Zr₂N₂S in P3̄m1, no. 164, +1.5% isotropic strain within the (0001) plane by HSE06@PBE → calculated smallest direct gap 2.677 eV
sphalerite (zinc(II) sulfide), -1.2% isotropic strain within the (001) plane by Stillinger-Weber (force field) (remark: without LO-TO splitting) → top optical phonon 478 cm⁻¹ [lab value: unstrained ZnS (F-43m): highest zone-centre phonon 277 cm⁻¹ (Raman scattering at room temperature)]
SbBN₂ in P4̄m2, no. 115 by PET-OMAD-S (machine-learned potential) → volume 10.3 Å³ per atom
HfZr₂CN₂ in I4mm, no. 107 by DFT-PBEsol → volume 12.0 Å³ per atom
ordered MgS₀.₅Se₀.₅ in P3m1, no. 156 by PET-OMat-S (machine-learned potential) → volume 25.0 Å³ per atom
Cu3Au-type NbIr₃ by PET-OMAD-S (machine-learned potential) → longitudinal speed of sound in a polycrystal 5.428 km/s, transverse speed of sound in a polycrystal 3.174 km/s, elastic Debye temperature 428.3 K
ordered Hf₀.₂₅Ti₀.₇₅ in Pm3̄m, no. 221 by LAK → volume 19.6 Å³ per atom
B₂AsSb in P4̄m2, no. 115 by DFT-PBE → calculated band gap 0.88 eV
CoIr2Al3 in P-3m1 by DFT-PBEsol → density 11.35 g/cm³, mean distance to the nearest neighbour 2.515 Å, lattice constant a 4.161 Å, lattice constant c 5.116 Å, mean distance from Co to its 8 nearest neighbours 2.541 Å, mean distance from Ir to its 8 nearest neighbours 2.557 Å
hexagonal magnesium diboride by DFT-PBEsol → density of states within about 0.2 eV of the Fermi level 0.232 states/eV per atom, mean Fermi velocity 8.490 10⁵ m/s, Drude plasma energy (mean over directions) 7.116 eV, Drude plasma energy (in the basal plane) 7.241 eV, Drude plasma energy (along c) 6.859 eV, resistivity times mean free path, ρλ (mean over directions) 8.969 10⁻¹⁶ Ω m² [lab value: plasma energy 6.3 eV (roughly, along c, from the spectral weight below 1.7 eV, at room temperature, by ellipsometry and reflectivity, on a single crystal), plasma energy 6.3 eV (in the basal plane, 295 K, ellipsometry and reflectivity)]
SrMgO₂ in P4/mmm, no. 123 by rigid-ion Morse (force field) → shear modulus (Hill average) 54.96 GPa, Young's modulus (Hill average) 138.3 GPa, Poisson's ratio (Hill average) 0.259, longitudinal speed of sound in a polycrystal 6.285 km/s, transverse speed of sound in a polycrystal 3.586 km/s, elastic Debye temperature 492.5 K
KSnP in P6₃/mmc, no. 194 by DFT-PBEsol → volume 30.5 Å³ per atom
HfRuNiSi₂ in I4̄m2, no. 119 by DFT-r2SCAN → density of states within about 0.2 eV of the Fermi level 0.414 states/eV per atom
L10 TiGa in P4/mmm, no. 123 by DFT-PBEsol → elastic constant C13 97.75 GPa, elastic constant C33 200.3 GPa, elastic constant C44 117.6 GPa, Drude plasma energy (mean over directions) 4.964 eV, Drude plasma energy (in the basal plane) 5.248 eV, Drude plasma energy (along c) 4.339 eV
CaGaSiH in P3m1, no. 156, +1.5% isotropic strain within the (0001) plane by DFT-PBEsol → shear modulus (Hill average) 42.64 GPa, Young's modulus (Hill average) 101.1 GPa, elastic constant C11 147.7 GPa, elastic constant C12 38.71 GPa, elastic constant C13 21.90 GPa, elastic constant C33 64.68 GPa
HfSiC₂ in R3m, no. 160, -2% strain applied along the [0001] axis by DFT-PBEsol (remark: doubtful) → mean electron mass 0.47 electron masses